Crystal & Symmetry & Case & Functional & Remark & Result & measured \\
\hline
As$_{3}$CuO$_{12}$Sn$_{2}$ & Cc & - & r²SCAN & - & magnetization M 0.00 μB/atom & - \\
CsTe$_{4}$ & I4/mmm & - & r²SCAN & - & magnetization M 0.00 μB/atom & - \\
Ge$_{3}$Zr$_{5}$ & Pnma & - & r²SCAN & - & mean E$_{vac}$ for a set of vacancies 2.11 eV & - \\
AlLiS$_{4}$Zn$_{2}$ & Pmn2$_{1}$ & phosphorus substitutional on sulfur (P$_{S}$) & the study of a defect (r2SCAN, against HSE06's band edges) & - & formation energy of the defect with the Fermi level at mid-gap, under growth conditions that favour it 1.11 eV & - \\
CuO & P2$_{1}$/c & - & r2SCAN+U+rVV10 & - & atomic volume 10.2 Å^3/atom & CuO (C2/c): volume 10.13 Å³/atom (diffraction) \\
BrCl$_{2}$In & Fddd & - & r2SCAN+rVV10 & - & magnetization M 0.00 μB/atom & - \\
Y19Ir4In17 & P4/m & - & r²SCAN & the magnetic order is undecided & largest atomic magnetic moment 0.23 Bohr magnetons; magnetic polarization J 0.01 T; modulus of the electron spin polarization P(E$_{F}$) 5 %; energy advantage of parallel spin alignment over the best alternative arrangement 3 meV per magnetic atom & - \\
As$_{2}$Ga$_{3}$LiS$_{2}$ & P$\bar{4}$m2 & - & r²SCAN & - & atomic volume 21.4 Å^3/atom & - \\
C$_{19}$Hf$_{15}$Sc$_{6}$ & P$\bar{3}$ & - & r²SCAN & - & density 9.89 g/cm3; energy above the lowest-energy combination of other phases 70 meV per atom; E$_{coh}$ 7.51 eV/atom; DOS(E$_{F}$) 0.07 per eV per atom & - \\
Zn8Ta7O24(NSO3) & Pm & - & PBEsol & - & atomic volume 13.1 Å^3/atom & - \\
orthorhombic perovskite NdO$_{3}$V(112) surface & - & - & r²SCAN & - & γ$_{surf}$ 1.37 J m⁻² & - \\
F$_{2}$Ga$_{8}$O$_{11}$ & C2/m & - & r2SCAN+rVV10 & - & formation energy per atom -2.18 eV/atom & - \\